Computed values

At the MACE-MPA-0 (machine-learned potential) level, orthorhombic Hf4MoIr3 (Fmmm, orthorhombic) shows a volume of 18 Å³/atom.

At the DFT (PBEsol) level, monoclinic Mg4ZnCd3Te8 (C2, monoclinic) shows a volume of 33 Å³/atom.

At the DFT (PBEsol) level, rhombohedral Pd3Pb (R-3m, rhombohedral) shows a volume of 16 Å³/atom. Experimentally, Pd3Pb (Pm-3m) has a volume of 16.16 Å³/atom (diffraction).

At the DFT (PBEsol) level, monoclinic Ta3V2C5 (C2/m, monoclinic) shows a volume of 10 Å³/atom.

At the DFT (r2SCAN) level, hexagonal MoGe2 (P6222, hexagonal) shows a volume of 15 Å³/atom. In experiments on MoGe2 (Pnma), the volume is 15.65 Å³/atom (diffraction).

At the hybrid DFT (HSE06) level, monoclinic Cs4CrSeS3 (Cm, monoclinic) shows a volume of 39 Å³/atom.

At the r²SCAN+rVV10 level, Bi2O2S (Pnnm) shows a volume of 18 Å³/atom.

At the SevenNet-0 (machine-learned potential) level, ZrPd2Ag (P4/mmm) shows a volume of 18 Å³/atom.

According to HISS+SOC, HgHfTiAg (Cmm2) has a volume of 19 Å³/atom.

At the DFT (PBEsol) level, rhombohedral Ti4Ir2Co (R-3m, rhombohedral) shows a volume of 15 Å³/atom.

According to DFT (PBEsol), NbMoN2 (P-31m) has a volume of 10 Å³/atom.

According to SOGGA, orthorhombic HgS (Cmc21, orthorhombic) has a volume of 25 Å³/atom. Measurements on HgS (F-43m) find a volume of 25.05 Å³/atom (diffraction).

At the DFT (PBEsol) level, Ru5Ge (P2/m) shows a volume of 14 Å³/atom.

According to PET-OMat-S (machine-learned potential), W4Cr9 (R-3m) has a volume of 13 Å³/atom.

According to PET-OMAD-S (machine-learned potential), monoclinic CdHgMg3Se5 (Cm, monoclinic) has a volume of 27 Å³/atom.

According to hybrid DFT (HSE06), monoclinic Sr4MgZnSbAs3 (Cm, monoclinic) has a volume of 29 Å³/atom.

According to hybrid DFT (HSE06), orthorhombic HfRuCoAl (Imm2, orthorhombic) has a volume of 14 Å³/atom.

At the DFT (r2SCAN) level, monoclinic Pb6Sn2Te3SSe4 (Cm, monoclinic) shows a volume of 31 Å³/atom.

According to DFT (r2SCAN), orthorhombic Hf2MoZn2 (Cmmm, orthorhombic) has a volume of 18 Å³/atom.

At the DFT (r2SCAN) level, tetragonal MgSc2Si2 (P4/mbm, tetragonal) shows a volume of 19 Å³/atom.

At the B3PW91 level, tetragonal CaSnSe2 (P4/mmm, tetragonal) shows a volume of 27 Å³/atom.

At the DFT (PBEsol) level, monoclinic FeCu4Se3S (Cm, monoclinic) shows a volume of 18 Å³/atom.

According to SevenNet-0 (machine-learned potential), monoclinic Ca4Bi3SbO14 (C2/m, monoclinic) has a volume of 14 Å³/atom.

According to hybrid DFT (HSE06), orthorhombic Fr2As3 (Fmmm, orthorhombic) has a volume of 43 Å³/atom.

According to DFT (PBEsol), monoclinic Au3Al3SeS5 (Cm, monoclinic) has a volume of 20 Å³/atom.

At the PET-OMAD-S (machine-learned potential) level, La2Pt2Au (P4/mbm) shows a volume of 23 Å³/atom.

According to DFT (PBEsol), HfZrTi2N4 (P4mm) has a volume of 11 Å³/atom.

According to DFT (r2SCAN), AuCu4Zn4 (I4/mmm) has a volume of 13 Å³/atom.

At the hybrid DFT (HSE06) level, Sr2SbBr (I41/amd) shows a volume of 37 Å³/atom.

According to PET-OMat-S (machine-learned potential), cubic Cs2InBiI6 (Fm-3m, cubic) has a volume of 52 Å³/atom.

At the hybrid DFT (HSE06) level, tetragonal Ta5Te4 (I4/m, tetragonal) shows a volume of 21 Å³/atom.

According to DFT (r2SCAN), Ta4W4Mo3 (C2/m) has a volume of 16 Å³/atom.